DFT results

DFT-PBEsol run on ordered HgSe0.8Te0.2 [R3m] finished: volume = 30 Å^3/atom
DFT-PBEsol run on Ba2RuBiO6 [Fm-3m] (remark: not the ground state) finished: highest spin moment of any atom = 1.958 μ_B
DFT-r2SCAN run on VRh3 [Pm-3m], +1.6% isotropic strain within the (111) plane finished: average DOS within approximately ±0.2 eV of the Fermi level = 0.580 states/eV per atom, average vF = 4.940 10⁵ m/s, E_strained − E_unstrained = 12.63 meV atom⁻¹, average of the two in-plane principal stresses (tension taken as positive) = 9.110 GPa
DFT-PBEsol run on Pu2SOF2 [P-4m2], P-4m2 configuration, 100% heteroatomic pairs finished: volume = 17 Å^3/atom
DFT-PBEsol run on Ca2RuCuO6 [R3] (remark: doubtful) finished: magnetic moment = 0.1 Bohr magnetons per atom
optB88-vdW run on Ti2SiAsTe2 [P-4m2] finished: enthalpy of formation = -0.6 eV atom⁻¹
optB88-vdW run on As2SeTe2 [R-3m] finished: frequency of the lowest Γ-point optical mode (negative values denote imaginary frequencies) = 51.15 cm^-1
DFT-r2SCAN run on VAu4 [C2/m], +3.6% shear, axes [010] and [100] finished: average DOS within approximately ±0.4 eV of the Fermi level = 0.452 states/eV per atom, E_strained − E_unstrained = 4.365 meV atom⁻¹, shearing stress = 2.291 GPa
DFT-r2SCAN run on Ag4Co [Ibam], under uniaxial strain of -0.75% in the [100] direction finished: calculated band-gap energy = 0.0 eV
DFT-HSE06 run on Sc2Hf5ZrN8 [I4/mmm], at 6 GPa finished: average DOS within approximately ±0.4 eV of the Fermi level = 0.229 states/eV per atom
HSE06+D3 run on silane (SiH4) [C2/c], P = 4 GPa finished: calculated direct band gap = 6.886 eV, 50th-percentile optical transition energy = 9.656 eV
DFT-r2SCAN run on Y2Pt4ZnIn3 [P-4m2] finished: average DOS within approximately ±0.2 eV of the Fermi level = 0.409 states/eV per atom
rVV10 run on C20H10N2 [P-1], P = 3 GPa finished: frequency of the lowest Γ-point optical mode (negative values denote imaginary frequencies) = 57.27 cm^-1
DFT-HSE06 run on Al2Si2O7 [P21/m] finished: calculated band-gap energy = 6.4 eV
HSE06+D3(BJ) run on coronene (C24H12) [P21/c] finished: frequency of the lowest Γ-point optical mode (negative values denote imaginary frequencies) = 34.89 cm^-1
DFT-PBEsol run on NiO [R-3m], +1.5% uniaxial strain along [1-100] finished: volume = 9 Å^3/atom; vs experiment: unstrained NiO (Fm-3m): volume = 9.12 Å³/atom (diffraction)